Calculated properties

delafossite CuGaO2 (space group R-3m, No. 166), (10-10) biaxial strain, ε = +1%; PET-OMat-S+D3(BJ) (machine-learned potential); cell volume per atom 11.2 Å^3/atom [measured: unstrained CuGaO2 (R-3m): volume = 11.32 Å³/atom (diffraction)]
β-Si3N4, (0001) biaxial strain, ε = +1%; DFT-PBEsol; cell volume per atom 10.6 Å^3/atom [measured: unstrained Si3N4 (P63/m): volume = 10.39 Å³/atom (150 K, diffraction)]
Mo2Ag2Cu (space group I4mm), at 8 GPa; DFT-HSE06; cell volume per atom 14.6 Å^3/atom
Sn2PbSi5 (space group Cm); DFT-PBEsol; cell volume per atom 25.5 Å^3/atom